1. cubic perovskite BaVO3, -1.5% strain applied along the [111] axis: LDA (remark: doubtful) net magnetic moment 0.0 μB per atom
2. BaPtO3 (P63/mmc, No. 194), using the BaNiO3 cell parameters: r2SCAN (remark: doubtful) mean electron effective mass 1.10 electron masses
3. Y3HfN4 (Cmmm, No. 65): HSE06 theoretical band gap 0.0 eV
4. Nb3MoC2N2 (P3m1, No. 156): WC density of states within about 0.2 eV of the Fermi level 0.329 states/eV per atom
5. Mo2NiCuAl4 (Amm2): vdW-DF3-opt1 density of states within about 0.2 eV of the Fermi level 0.608 states/eV per atom
6. Cd4S2SeTe (P-4m2, No. 115): PBEsol hole mass (harmonic mean over directions) 0.173 m_e, shear modulus (Hill average) 15.85 GPa, Young's modulus (Hill average) 43.30 GPa, elastic constant C11 82.38 GPa, elastic constant C12 33.39 GPa
7. cubic K2SnCl6 (Fm-3m, No. 225): PBEsol (remark: doubtful) hole mass (harmonic mean over directions) 1.364 m_e
8. C10H14O4Pt (P-1, No. 2), (001) in-plane biaxial strain of +0.5%: r²SCAN+rVV10 lattice constant a 5.730 Å, lattice constant b 6.814 Å, lattice constant c 7.885 Å, density 2.485 g/cm³, mean distance to the nearest neighbour 1.173 Å, shortest distance from Pt to its first shell of neighbours 1.985 Å [experiment: C10H14O4Pt (P-1): a = 5.724, b = 7.075, c = 7.942 Å (single crystal, 200 K, single-crystal X-ray diffraction, on the paper's own axes)]
9. CaPdGa (P21/c): SevenNet-0 (machine-learned potential) formation energy -0.7 eV per atom
10. CuPdAu7 (P-31m): r2SCAN formation energy 0.0 eV per atom
11. orthorhombic inverse perovskite Sr3SiO, +6.75% [010]/[001] shear strain: HSE06 theoretical smallest direct gap 0.836 eV [experiment: unstrained Sr3SiO (Pnma): band gap = 0.84 eV (powder, diffuse reflectance)]
12. RbKLiP (P21/m, No. 11): HSE06 (remark: doubtful) hole mass (harmonic mean over directions) 3.904 m_e